DFT results

r2SCAN predicts that MnCu4Hg5 (P4/mmm) (-1.2% biaxial strain in the (001) plane) has an average volume per atom of 17 Å³ per atom.

HISS predicts that TaMo2B2 (P4/mbm) (+1.6% biaxial strain in the (001) plane) has an average volume per atom of 12 Å³ per atom.

PET-OMAD-S (machine-learned potential) predicts that CuNiRu (#44) (+2.4% uniaxial strain along [010]) has an average volume per atom of 12 Å³ per atom.

PET-OMAD-S (machine-learned potential) gives N5Nb2Ta2V (#187) (+3% biaxial strain in the (0001) plane) an average volume per atom of 11 Å³ per atom.

PBEsol gives AuS2V (#166) (at 5 GPa) an average volume per atom of 15 Å³ per atom. In experiments on AuS2V (P63/mmc) at ambient pressure, the volume is 16.49 Å³/atom (diffraction).

LDA gives Ag3HgSe2 (#155) an average volume per atom of 21 Å³ per atom.

PBEsol predicts that RbSbTe2 (R3m) has an average volume per atom of 36 Å³ per atom.

PBEsol gives ordered PbGe0.75Sn0.25 (#38) (at 1 GPa) an average volume per atom of 32 Å³ per atom.

PET-OMat-S (machine-learned potential) gives MoMnIrGe (F-43m) an average volume per atom of 14 Å³ per atom.

HSE06 gives V5Ru3 (P4/mmm) (+1.5% biaxial strain in the (001) plane) an average volume per atom of 13 Å³ per atom.

r2SCAN predicts that Sr2Ag2PtO2Se2 (I4/mmm) has an average volume per atom of 19 Å³ per atom.

PBEsol gives NTi4 (#64) an average volume per atom of 14 Å³ per atom.

r2SCAN+rVV10 gives Br2Cr2OS (#59) (at 1.5 GPa) an average volume per atom of 19 Å³ per atom.

PET-OMAD-S (machine-learned potential) predicts that Hg2LiTe4Tl (#5) has an average volume per atom of 34 Å³ per atom.

r2SCAN gives AlSr2Zn3 (#187) (-1% biaxial strain in the (11-20) plane) an average volume per atom of 25 Å³ per atom.

PET-MAD-S 1.6 (machine-learned potential) predicts that ZrO2 (Pca21) has an average volume per atom of 11 Å³ per atom. When ZrO2 (Pca21) is measured, the volume is 11.28 Å³/atom (diffraction).

HSE06 predicts that B4CrMoNb4 (#83) has an average volume per atom of 12 Å³ per atom.

PBEsol predicts that SSeSn3Te (#12) (C2 order with 57% unlike pairs) (remark: doubtful: it relaxed to a cell whose proportions differ from the given one's by over 8%) has an average volume per atom of 27 Å³ per atom.

r2SCAN+SOC predicts that BaGa2InZn (#44) has an average volume per atom of 24 Å³ per atom.

LDA predicts that CuO2Zn (#156) has an average volume per atom of 11 Å³ per atom.

r2SCAN predicts that Ni2Si6Ti (#71) (-1% biaxial strain in the (010) plane) has an average volume per atom of 14 Å³ per atom.

r2SCAN+SOC predicts that La2SiO2 (I4/mmm) has an average volume per atom of 22 Å³ per atom.

PBEsol predicts that CuFeBr2I2 (P1) (+1% biaxial strain in the (001) plane) has an average volume per atom of 32 Å³ per atom.

PET-OMAD-S (machine-learned potential) gives S2Sn3Te (#71) an average volume per atom of 26 Å³ per atom.